How well do first-principles methods describe FeRh18Zn10B8 (P4/mbm)?

Volume
- calculated, r2SCAN: 12.1 Å³/atom
- expt.: 12.13 Å³/atom (diffraction)